First-principles data

compound & space group & system & observed & theory & remark & result \\
\hline
monoclinic Nb2HfSnS8 & P2/m & - & - & r2SCAN+D3(BJ) & - & D(E) averaged from about 0.4 eV below to about 0.4 eV above E_F 0.418 states/eV per atom \\
SrCaO2 & Pnma & - & - & DFT-r2SCAN & - & ε(0) 15.4 \\
2H-CuAlO2 & P63/mmc & at 8 GPa & CuAlO2 (delafossite, R-3m) at ambient pressure: thermal conductivity 3.5 W/(m K) (298 K, bulk material) & DFT-PBEsol & - & lowest ω_opt(Γ) (< 0 if imaginary) 68.10 cm-1; directionally averaged lattice thermal conductivity κ_L at 300 K 80.34 W/(m K); in-plane (⊥ c) lattice thermal conductivity at 300 K 75.36 W/(m K); c-axis lattice thermal conductivity at 300 K 90.29 W/(m K); κ_l,avg (300 K, no isotope scattering) 81.64 W/(m K) \\
orthorhombic HfCdCu2Se2Te2 & Fmm2 & under biaxial strain of +0.5% in the (001) plane & - & DFT-r2SCAN & - & lowest ω_opt(Γ) (< 0 if imaginary) 40.99 cm-1 \\
cubic SnNiRuSc & F-43m & - & - & DFT-r2SCAN & - & D(E) averaged from about 0.2 eV below to about 0.2 eV above E_F 0.750 states/eV per atom; mean Fermi speed 3.617 10⁵ m/s; direction-averaged ω_p 4.552 eV; direction-averaged ρλ 9.645 10⁻¹⁶ Ω m² \\
Hg4S2SeTe & Cm & - & - & DFT-r2SCAN & without LO-TO splitting & top zone-centre optical mode 317 cm-1 \\
tetragonal AgIrTi4 & P4/mmm & - & - & DFT (LDA) & - & D(E) averaged from about 0.2 eV below to about 0.2 eV above E_F 0.554 states/eV per atom \\
Ti2V2Pt & I4/mmm & - & - & DFT-PBEsol & without LO-TO splitting & top zone-centre optical mode 309 cm-1 \\
Cd4ZnTe5 & Imm2 & - & - & PET-MAD-S 1.6 (machine-learned potential) & without LO-TO splitting & top zone-centre optical mode 173 cm-1 \\
triclinic V5NbHf2S12 & P1 & under biaxial strain of +3.6% in the (001) plane & - & MACE-MPA-0 (machine-learned potential) & - & lowest ω_opt(Γ) (< 0 if imaginary) 49.17 cm-1 \\
tetragonal AuMoV2 & P4/mmm & - & - & PET-MAD-S 1.6 (machine-learned potential) & - & Voigt–Reuss–Hill shear modulus 74.22 GPa; isotropic Young's modulus in the Voigt–Reuss–Hill (VRH) scheme 195.3 GPa; elastic constant C11 257.4 GPa; elastic constant C12 131.8 GPa; elastic constant C13 149.4 GPa; elastic constant C33 216.8 GPa \\
trigonal Ce2N2Te & P-3m1 & - & - & DFT-HSE06 & - & mass density 7.296 g cm⁻³; nearest-neighbor distance averaged over all atoms 2.424 Å; a 3.950 Å; c 7.341 Å; avg. NN distance at the Te site (12 neighbors) 3.433 Å \\
rhombohedral CuSiSbS & R3m & - & - & DFT-PBEsol & - & E_f -0.16 eV atom⁻¹ \\
trigonal V4As2CN & P-3m1 & - & - & DFT (LDA) & - & theoretical electronic band gap 0.00 eV \\
hexagonal cadmium telluride & - & under 8 GPa & CdTe (F-43m) at ambient pressure: highest zone-centre phonon 141 cm⁻¹ (Raman scattering) & DFT-HSE06 & without LO-TO splitting & top zone-centre optical mode 182 cm-1 \\
tetragonal NiRh2V & P4/mmm & - & - & AM05 & - & V/N 12.4 Å³/atom \\